Computed values

1. rock-salt YN in Fm-3m: RPBE cell volume per atom 15.1 Å³ per atom [observed: volume = 14.65 Å³/atom (diffraction)]
2. ZrMoN2 in P-3m1: SevenNet-l3i5 (machine-learned potential) cell volume per atom 11.4 Å³ per atom
3. Mo2SSe3 in P-3m1: PBE+D3(BJ) cell volume per atom 19.1 Å³ per atom
4. wurtzite AlP in P63mc, +2% uniaxial strain along [1-100]: DFT (r2SCAN) cell volume per atom 20.8 Å³ per atom